DFT results

Crystal; Space group; Case; Method; Remark; Result; experimental value
TlCu₃Se₂; C2/m; -; HSE06; -; calculated band gap 0.8 eV; -
Er2NiSn6; Amm2; (001) surface; learned potential, on a structure that it relaxed and DFT didn't; -; "E_ads(H) (MLIP relaxation and energy) -0.04 eV; CH₃ adsorption energy from relaxation with a machine-learned potential 0.31 eV; ΔE_ads(H) − ΔE_ads(CH₃) (MLIP energies, MLIP-relaxed geometry) -0.35 eV"; -
rutile (TiO₂); -; -; HSE06; -; V/N 10 A^3/atom; volume 10.39 Å³/atom (diffraction)
Fe2TiSi; Fm-3m; (110) surface, no spin; r2SCAN+rVV10; -; WF 4.5 eV; -
Mg-MOF-74 with Ni substituted at 1 of the six metal sites and H on the linker rings; -; -; our DFT code (PBE-D4); -; "host–guest binding energy for PH₃ 96.8 kJ mol⁻¹; density 0.947 g cm⁻³; largest included sphere Di 11.4 Å; Df 11 Å"; -
AgCdInS3; P21; -; r2SCAN; -; magnetic moment per atom 0.0 μB/atom; -
Ge(111) surface with 2/3 ML H and 1/3 ML SH at a strain of −1.5%; -; -; VASP (PBE); -; "ΔE of the grafting reaction -0.110 eV per site; ionisation potential Ip 4.48 eV; electron affinity χ 4.40 eV"; -
RbNbO(SO4)2; Pnma; -; r2SCAN; -; "density 3.26 g cm⁻³; energy relative to competing phases -33 meV/atom; cohesive energy 4.94 eV per atom"; -
H in Ir with 10000 ppm Ru at 480 °C and +0.75 GPa; -; -; PBE with harmonic solubility and trapping; positive pressure is hydrostatic tension; log10 of the apparent Sieverts constant in mol m⁻³ Pa^(−1/2) -6.34; -
CsRhPtPb₂; Cccm; -; PBE; -; magnetic moment per atom 0.0 μB/atom; -
LaZnSn; P6₃/mmc; -; PBEsol; -; calculated band gap 0.0 eV; -
Na–S complex in Al₃₀In₆N₃₆; -; -; HSE06 multiphonon capture (equal parabolas, linear coupling) plus radiative capture; -; log10(cp) -8.61 cm³/s; -
YRhP; P-62m; -; PBE; -; formation enthalpy -1.2 eV per atom; -
rock-salt CaTe; -; -; DD-RSH-CAM with spin-orbit coupling; -; offset of the lowest direct gap above the band gap calculated with DD-RSH-CAM 1.30 eV; -
ThNI; P4/nmm; -; rev-vdW-DF2; -; magnetic moment per atom 0.0 μB/atom; -
Ge point defect in the GaN host; -; -; VASP (PBE+U); -; "trap level above the valence band edge 1.640 eV; electron radiative capture coefficient 0.164 10⁻¹³ cm³/s"; -
Ba2MgPoO6; Fm-3m; -; r2SCAN+rVV10; -; formation enthalpy -2.4 eV per atom; -
BaNiGa₂; Cmcm; -; r2SCAN; -; magnetic moment per atom 0.0 μB/atom; -
Lu2HfO4I2; I4/mmm; -; r2SCAN+D4; -; formation enthalpy -3.2 eV per atom; -
GaAs, doped with 10^20.44 cm⁻³ Zn, grown at 1000 °C with anion share 0.69 and 10^−1 bar of hydrogen, annealed at 550 °C; -; -; our DFT code (r2SCAN); in holes, at the solubility limit; log10 of the maximum achievable doping in cm⁻³ 20.83; -
Rh₂Ga₉; Pc; -; r2SCAN; -; V/N 16 A^3/atom; volume 16.40 Å³/atom (diffraction)
Nd₆Cu₁₆Al₇; Fm-3m; compare: mixture; RPBE against the same mixture; -; energy above the competing-phase mixture (RPBE) 32 meV/atom; -
TlMgCl₃; Pnma; -; r2SCAN; -; formation enthalpy -1.8 eV per atom; -
LiF; -; -; r2SCAN; -; calculated smallest valence-to-conduction band separation at the same k-point 10.31 eV; band gap 13.6 eV (NaCl structure)